DFT results

formula  symmetry  theory  volume per atom [Å^3/atom]  lab value
BaNb2O11As2  R-3m  DFT (r2SCAN)  15.6  -
IrNiLaO6  P312  r2SCAN+U  13.0  -
Lu3KF10  P6_3mc  DFT (r2SCAN)  13.0  volume 13.16 Å³/atom (293 K, diffraction)
LiInSi2O6  C2/c  DFT (r2SCAN)  11.3  volume 11.19 Å³/atom (diffraction)
La4Ba3O9  R3  DFT (r2SCAN)  19.8  -
CuAu-type PtNi  -  DFT (r2SCAN)  13.1  -
Cu2SmLiP2  P-3m1  DFT (r2SCAN)  15.3  -
Ag2GeSeS2  Cmc2_1  DFT (r2SCAN)  23.5  -